According to DFT (LDA), AuGeAs2 [C2/m] (+0.75% biaxial strain in the (010) plane) has a D(E) averaged from about 0.2 eV below to about 0.2 eV above E_F of 0.347 states/eV per atom and a Fermi velocity averaged over the Fermi surface of 8.913 10⁵ m/s.

At the DFT-HSE06 level, monoclinic Zr2TaNbO8F2 [No. 3] (biaxially strained by +1.5% in the (001) plane) shows a maximum distance from Zr to its first-shell neighbors of 2.379 Å and a relative change in the (001) interplanar spacing of -1.088 %.

At the sX-LDA level, hexagonal SnMgSe2 [No. 186] shows a computed bandgap of 1.06 eV.

At the PET-MAD-S 1.6 (machine-learned potential) level, tetragonal WRu2Si [No. 123] (remark: without LO-TO splitting) shows an ω_max(Γ) of 351 1/cm.

At the TM level, zinc-blende HgTe (ε_[110] = -1%, uniaxial) shows a strain energy of 0.273 meV/atom and an applied uniaxial stress (σ > 0 for tension) of -0.277 GPa.

According to DFT-r2SCAN, hexagonal KLiSe [No. 187] has an electron effective mass m* of 0.32 m₀.

According to DFT-r2SCAN, GeO2 [Ima2] (+2% uniaxial strain along [100]) has a computed lowest direct bandgap of 4.573 eV. Experiment gives unstrained GeO2 (rutile, P42/mnm) a band gap of 4.68 eV.

At the mBEEF level, trigonal Sn2SiC [No. 156] (ε_[0001] = -1%, uniaxial) shows a D(E) averaged from about 0.2 eV below to about 0.2 eV above E_F of 0.100 states/eV per atom, a strain energy of 1.548 meV/atom and an applied uniaxial stress (σ > 0 for tension) of -1.961 GPa.

At the DFT-HSE06 level, rock-salt InN shows a mean atomic volume of 12.5 Å³ per atom. When InN (P63mc) is measured, the volume is 15.39 Å³/atom (diffraction).

At the DFT-r2SCAN level, rhombohedral Ga2Al5Sb7 [No. 160] shows an electron effective mass m* of 0.13 m₀.

According to SevenNet-l3i5 (machine-learned potential), hexagonal Ni3AuSn2 [No. 191] has a C44 of 32.53 GPa, a polycrystalline Poisson's ratio ν (Hill average) of 0.361, a v_L (polycrystal) of 4.146 km s⁻¹, an isotropic aggregate V_S of 1.932 km s⁻¹ and a Θ_D (elastic) of 250.7 K.

According to DFT-PBEsol, MnFe2Si3 [Cmmm] (on the lattice of MnFe2Ge3) has a lowest zone-centre optic mode frequency (negative when imaginary) of 186.2 1/cm.

At the N12 level, monoclinic Li2AlCoO4 [No. 10] shows an electron effective mass m* of 1.54 m₀.

According to DFT-r2SCAN, LaTi2Ir2 [I4/mmm] has a ΔH_f of -0.88 eV/atom.

According to PBEsol+U, monoclinic Na2HfO3 [No. 15] has an electron effective mass m* of 0.49 m₀.

At the DFT-r2SCAN level, Ca3PtAl3Sn2 [P-62m] shows a mean atomic volume of 22.5 Å³ per atom.

At the rVV10 level, monoclinic Tl2Pb2S3 [No. 12] ((001)-plane biaxial strain: +2%, cell clamped out of plane) shows a strain energy of 6.018 meV/atom and an average in-plane normal stress (+ tensile, − compressive) of 1.562 GPa.

According to SCAN, trigonal V6N [No. 162] (constrained to the Ti6N lattice) has a D(E) averaged from about 0.2 eV below to about 0.2 eV above E_F of 1.550 states/eV per atom.

According to SOGGA, tetragonal Na2RbPS4 [No. 121] has a lowest zone-centre optic mode frequency (negative when imaginary) of 55.24 1/cm, an average ε_∞ of 3.714, a zero-frequency electronic refractive index (directional average) of 1.927 and an extraordinary minus ordinary refractive index of 0.013.

According to SevenNet-0 (machine-learned potential), Ti3W2Ru [P4/mmm] (remark: without LO-TO splitting) has an ω_max(Γ) of 291 1/cm.

At the DFT-HSE06 level, CaCu4Bi2 [R-3m] shows a computed bandgap of 0.00 eV.

According to MACE-MPA-0 (machine-learned potential), tetragonal ordered YAs0.2Sb0.8 [No. 139] has a ΔH_f of -1.23 eV/atom.

At the LAK level, orthorhombic ordered Mg0.5Zn0.5Se [No. 31] shows an electron effective mass m* of 0.18 m₀.

At the vdW-DF3-opt2 level, orthorhombic Sc2O3 [No. 71] shows a computed lowest direct bandgap of 3.294 eV. When Sc2O3 (Ia-3) is measured, the band gap is 6.0 eV (approximate).